With LDA, we obtain for C₂SiTa (space group P3m1, #156) (remark: doubtful: it includes the strain energy of another functional's geometry) a formation energy of 0.0 eV per atom.
Calculations on SSeW (space group C2/m, #12) with PET-MAD-S 1.6+D3(BJ) (machine-learned potential) yield a formation energy of -0.8 eV per atom.
Calculations on Al₂N₄ScY (space group Pmm2, #25) with SCAN (remark: doubtful: it includes the strain energy of another functional's geometry) yield a formation energy of -1.6 eV per atom.
Calculations on FeMn₂Sn (space group Ama2, #40) with LDA (remark: doubtful: it includes the strain energy of another functional's geometry) yield a formation energy of 0.1 eV per atom.
Calculations on CHf₂N₃Ti₂ (space group R3̄m, #166) with PBE (remark: doubtful: it includes the strain energy of another functional's geometry) yield a formation energy of -1.6 eV per atom.
With MACE-MPA-0 (machine-learned potential), we obtain for alpha-SnO (space group P4/nmm) (remark: doubtful: it includes the strain energy of another functional's geometry) a formation energy of -1.4 eV per atom. Experimentally, it has a formation enthalpy of -285.8 kJ/mol (298 K, Barin thermochemical tables).
Calculations on Cu₂La (space group P6/mmm, #191) with PBEsol yield a formation energy of -0.2 eV per atom.
With WC, we obtain for LiAgCl2 (space group Pmmn) (remark: doubtful: it includes the strain energy of another functional's geometry) a formation energy of -1.1 eV per atom.
Calculations on ordered W₀.₅Mo₀.₅S₂ (space group Cm, #8) with MACE-MPA-0+D3(BJ) (machine-learned potential) yield a formation energy of -1.0 eV per atom.
With r2SCAN, we obtain for defect chalcopyrite zinc gallium telluride (space group I4̄, #82) a formation energy of -0.5 eV per atom.
With MACE-MPA-0+D3(BJ) (machine-learned potential), we obtain for ordered Hf₀.₂₅Zr₀.₂₅Ti₀.₅O₂ (space group I4̄, #82) a formation energy of -3.4 eV per atom.
With PBEsol, we obtain for Sr2N (space group R-3m) a formation energy of -0.6 eV per atom.
Calculations on MnP-type nickel germanide with LDA yield a formation energy of -0.4 eV per atom.
With PBE, we obtain for ordered Sc₀.₃₇₅In₀.₁₂₅Ga₀.₅N (space group P1, #1) (remark: doubtful: it includes the strain energy of another functional's geometry) a formation energy of -0.8 eV per atom.
With PET-OMat-S+D3(BJ) (machine-learned potential), we obtain for AsBi₄BrTe₄ (space group C2/m, #12) a formation energy of -0.2 eV per atom.
Calculations on zinc silicon nitride (ZnSiN₂) (space group P3m1, #156) with MACE-MPA-0 (machine-learned potential) yield a formation energy of -0.5 eV per atom.
Calculations on antimony telluride (Sb₂Te₃) (space group Pnma, #62) with PBE+D3(BJ) yield a formation energy of -0.1 eV per atom. In the lab, Sb2Te3 (rhombohedral, R-3m) shows a formation enthalpy of -56.5 kJ/mol (298 K).
Calculations on GeSe2 (space group Fdd2) with r2SCAN (remark: doubtful: it includes the strain energy of another functional's geometry) yield a formation energy of -0.3 eV per atom. In experiments on GeSe2 (phase not stated), the formation enthalpy is -93.2 kJ/mol (single crystal, 298.15 K, mean of two discrepant calorimetric methods, uncertainty 12 kJ/mol, fluorine combustion).
With RPBE, we obtain for wurtzite zinc oxide (space group P6₃mc, #186) (remark: doubtful: it includes the strain energy of another functional's geometry) a formation energy of -1.3 eV per atom. As measured, it has a formation enthalpy of -83.17 kcal/mol (powder, 298 K, inactive, BET 0.5 m2/g).
With PBE+D3(BJ), we obtain for α-NaH2N (space group Fddd) (remark: doubtful: it includes the strain energy of another functional's geometry) a formation energy of -0.4 eV per atom. Measurements on NaH2N (Fddd) find a formation enthalpy of -118.8 kJ/mol (298 K).
With PBE, we obtain for ordered BaZr₀.₅Ti₀.₅O₃ (space group P4/mmm, #123) a formation energy of -3.2 eV per atom.
With PET-MAD-S 1.6+D3(BJ) (machine-learned potential), we obtain for thallium gallium disulfide (TlGaS₂) (space group P3m1, #156) a formation energy of -0.5 eV per atom.
With SevenNet-0 (machine-learned potential), we obtain for Co₂Ge₃NiTi₃ (space group Amm2, #38) a formation energy of -0.7 eV per atom.
With PBEsol, we obtain for Al4AsP3O16 (space group I-4) (remark: doubtful: it includes the strain energy of another functional's geometry) a formation energy of -2.5 eV per atom.